| Formula | Symmetry | Case | Functional | Remark | Result | measured |
|---|---|---|---|---|---|---|
| CuCoAl2 | No. 225 | - | DFT-LDA | - | average volume per atom 11.6 A^3/atom | - |
| magnesium tin nitride | No. 156 | in the MgGeN2 lattice | PBE+D3(BJ) | - | single-crystal elastic constant C33 312.0 GPa; single-crystal elastic constant C44 24.79 GPa; Poisson's ratio (Voigt–Reuss–Hill average) 0.406; polycrystalline longitudinal elastic wave velocity vl 6.964 km s⁻¹; transverse elastic wave velocity in the polycrystal 2.771 km s⁻¹; Debye temperature (elastic) 405.1 K | - |
| ScLuO3 | No. 167 | - | GGA-PBE | without LO-TO splitting | highest Γ-point phonon frequency 593 cm^-1 | - |
| AgAu5AlSn | No. 160 | - | GGA-PBEsol | - | N(E) within ~0.2 eV of EF 0.285 states/eV per atom | - |
| AlNbBi2Cl2 | P2/m | - | r2SCAN+rVV10 | - | N(E) within ~0.2 eV of EF 0.635 states/eV per atom | - |
| MgZnO2 | No. 12 | +1% axial strain in the [010] direction | GGA-PBEsol | - | average volume per atom 9.6 A^3/atom | - |
| WS2 | - | sheet | GGA-PBE | - | conduction band minimum below the vacuum level 3.91 eV | - |
| neodymium orthotantalate | No. 13 | (010) in-plane biaxial strain of -1% | GGA-PBEsol | - | distance from Ta to its farthest first-shell neighbor 2.158 Å; strain along the (010) plane normal 1.022 % | - |
| Th3Al2 | No. 127 | (001) in-plane biaxial strain of +3% | r2SCAN+SOC | - | N(E) within ~0.2 eV of EF 1.110 states/eV per atom; strain energy per atom 15.53 meV atom⁻¹; mean biaxial stress (tension positive) 3.141 GPa | - |
| 2H-tungsten(IV) selenide | - | (0001) in-plane biaxial strain of -1% | PET-OMAD-S+D3(BJ) (machine-learned potential) | - | average volume per atom 18.5 A^3/atom | unstrained WSe2 (P63/mmc): volume 20.26 Å³/atom (diffraction) |
| scandium(III) phosphate | No. 82 | (001) in-plane biaxial strain of +1.6% | HSEsol | - | calculated minimum direct band gap 6.727 eV | - |
| Ba2Hf2P3Cl3 | No. 187 | - | GGA-PBE | - | average volume per atom 26.4 A^3/atom | - |
| Mn6Zn2CSe | No. 123 | - | MACE-MPA-0 (machine-learned potential) | - | ΔHf 0.36 eV/atom | - |
| LiCdPO4 | I-4 | +1.6% biaxial strain in the (110) plane, other dimensions held | GGA-PBE | - | average nearest-neighbor distance 1.726 Å; min. Cd–1NN distance 2.239 Å; distance from Cd to its farthest first-shell neighbor 2.242 Å | - |
| molybdenum(IV) telluride | - | freestanding sheet, isotropic in-plane strain of +1% | PET-OMat-S (machine-learned potential) | - | lowest optical phonon frequency at Γ (imaginary shown as negative) 114.2 cm^-1 | - |
| Li2FeO3 | C2/m | -1% biaxial strain in the (001) plane | GGA-PBEsol | - | cell length a 4.814 Å; b 8.331 Å; lattice constant c 4.967 Å; ρ_calc 4.153 g/cm3; average nearest-neighbor distance 1.917 Å; min. Li–1NN distance 1.975 Å | - |
| Zn2SSe | P-4m2 | -0.75% biaxial strain in the (110) plane | GGA-PBE | - | average volume per atom 21.7 A^3/atom | - |
| WMoS3Se | No. 156 | (0001) in-plane biaxial strain of +1% | rev-vdW-DF2 | - | directionally averaged hole effective mass (harmonic mean) 0.741 m_0; strain energy per atom 2.833 meV atom⁻¹; mean biaxial stress (tension positive) 2.567 GPa | - |
| SrY2Si2 | No. 99 | - | GGA-PBEsol | - | calculated energy band gap 0.00 eV | - |
| K2HgSnCl6 | No. 123 | - | MACE-MPA-0 (machine-learned potential) | - | lowest optical phonon frequency at Γ (imaginary shown as negative) -48.96 cm^-1 | - |
| B2 MgAg | Pm-3m | at 4 GPa | GGA-PBEsol | - | N(E) within ~0.2 eV of EF 0.265 states/eV per atom; avg. Fermi velocity vF 13.38 10⁵ m/s; melting temperature 1329 K | MgAg (Pm-3m) at ambient pressure: melting point 1093 K |
| Mn6In2CN | No. 123 | - | DFT-LDA | - | N(E) within ~0.2 eV of EF 0.869 states/eV per atom; spin polarisation in the vicinity of the Fermi level -30.25 %; largest single-site spin moment (m_max) 1.260 μ_B | - |
| BaSr2MnF10 | No. 63 | - | PBE+U | - | ΔHf -3.48 eV/atom | - |
| GePb7 | No. 215 | - | r²SCAN | - | N(E) within ~0.2 eV of EF 0.246 states/eV per atom | - |
| ZrGeO4 | P-4m2 | at 12 GPa | GGA-PBEsol | - | electron effective mass m* 0.27 m_0 | - |
| elemental tantalum | No. 229 | - | GGA-PBE | - | bulk modulus 195 GPa | bulk modulus 196.3 GPa (bcc, polycrystal, 298 K) |
| Ba3TaTi2O9 | No. 123 | [100], [001] shear strain component = +1.12% | SevenNet-l3i5 (machine-learned potential) | - | strain energy per atom 0.479 meV atom⁻¹; σ_shear 1.011 GPa | - |
| HfFe6Ga6 | Immm | +3% biaxial strain in the (001) plane | WC | - | N(E) within ~0.4 eV of EF 0.572 states/eV per atom; spin polarisation in the vicinity of the Fermi level -25.84 %; largest single-site spin moment (m_max) 1.969 μ_B | - |
| LaMnPS | P4/nmm | - | MACE-MPA-0 (machine-learned potential) | doubtful: it relaxed to a cell whose proportions differ from the given one's by over 8% | single-crystal elastic constant C44 55.08 GPa | - |
| GeSi3O8 | No. 5 | (100) in-plane biaxial strain of -2% | HSE06@PBE | - | calculated minimum direct band gap 6.938 eV | - |
| monoclinic Ba2BiTaO6 | - | - | DFT-LDA | - | calculated minimum direct band gap 2.450 eV | Ba2BiTaO6 (R-3): band gap 3.2 eV (film, 40 nm, optical absorption) |
| HfWTi2Si4 | No. 6 | +0.8% axial strain in the [100] direction | GGA-PBEsol | - | cell length a 5.038 Å; b 3.696 Å; lattice constant c 6.436 Å; ρ_calc 7.905 g/cm3; average nearest-neighbor distance 2.490 Å; min. Si–1NN distance 2.401 Å | - |